Simulation summary

Experiment gives GaAl3O6 (alloy, R-3c) a band gap of 7.88 eV (film, XPS energy-loss onset). PBE0@PBE gives GaAl$_{3}$O$_{6}$ (R-3) ((0001) plane strained biaxially by +2%, remaining dimensions unchanged) a calculated energy gap of 6.46 eV.
HSE06 predicts that ZnAl$_{2}$SnO$_{6}$ (P-3m1) has a calculated direct gap E$_{g}$,dir of 0.254 eV.
When GaS (P63/mmc) is measured, the volume is 21.57 Å³/atom (diffraction). PET-MAD-S 1.6 (machine-learned potential) gives GaS (Fm-3m) an average volume per atom of 17.6 Å³ per atom.
PET-OMAD-S (machine-learned potential) predicts that NbAs (I41md) (-2% biaxial strain in the (001) plane) has a strain energy per atom of 11.27 meV per atom and a mean in-plane stress (negative in compression) of -5.259 GPa.